First-principles data

orthorhombic PtCuAl (Imma) was studied in DFT (r2SCAN), where its V/N equals 13.4 Å³ per atom. Within r²SCAN+D3(BJ), rhombohedral C₁₂H₁₂CrO₆ (R3) (at 1 GPa) is found to have a V/N of 9.1 Å³ per atom. As measured, C12H12CrO6 (R3) at ambient pressure has a volume of 10.30 Å³/atom (293 K, diffraction).